r2SCAN gives Lu<sub>5</sub>Ir<sub>3</sub> (P6<sub>3</sub>/mcm, hexagonal) a volume of 21.6 Å^3/atom.
r2SCAN+D4 predicts that NSF<sub>3</sub> (Pnma, orthorhombic) has a volume of 14.8 Å^3/atom.
HSEsol gives BaAl2TeSe3 (C2) a volume of 29.7 Å^3/atom.
r2SCAN+rVV10 gives Fe<sub>5</sub>Cl<sub>14</sub> (P-1, triclinic) a volume of 22.4 Å^3/atom.
PBE predicts that Zr6FeIn2 (P-62m) has a volume of 21.6 Å^3/atom.
r2SCAN gives CsNi2Te2 (I4/mmm) a volume of 26.6 Å^3/atom.
PBE gives Ba<sub>3</sub>Co<sub>2</sub>H<sub>12</sub> (P-3m1, trigonal) a volume of 12.6 Å^3/atom.
r2SCAN predicts that bismuth cuprate (C2/c, monoclinic) has a volume of 15.4 Å^3/atom. As measured, Bi2CuO4 (P4/ncc) has a volume of 15.04 Å³/atom (diffraction).
r2SCAN predicts that Cs<sub>2</sub>KTl<sub>2</sub>F<sub>5</sub> (P4<sub>2</sub>/m, tetragonal) has a volume of 23.3 Å^3/atom.
r2SCAN+rVV10 gives rubidium lead trichloride (Pnma, orthorhombic) a volume of 29.4 Å^3/atom.
HSE06 predicts that LiMg6GaO8 (Fm-3m) has a volume of 9.2 Å^3/atom.
r2SCAN+rVV10 predicts that RbRu<sub>2</sub>O<sub>5</sub>F (Cm, monoclinic) has a volume of 16.0 Å^3/atom.
r2SCAN predicts that Cr<sub>3</sub>MoSe<sub>6</sub> (R-3, rhombohedral) has a volume of 20.6 Å^3/atom.
HSE06 predicts that CaZn<sub>2</sub>N<sub>2</sub> (P-3m1, trigonal) has a volume of 12.3 Å^3/atom.
r2SCAN gives TaNbC<sub>2</sub> (R-3m, rhombohedral) a volume of 11.2 Å^3/atom.
r2SCAN+U gives Li<sub>2</sub>VF<sub>6</sub> (P4<sub>2</sub>/mnm, tetragonal) a volume of 10.3 Å^3/atom.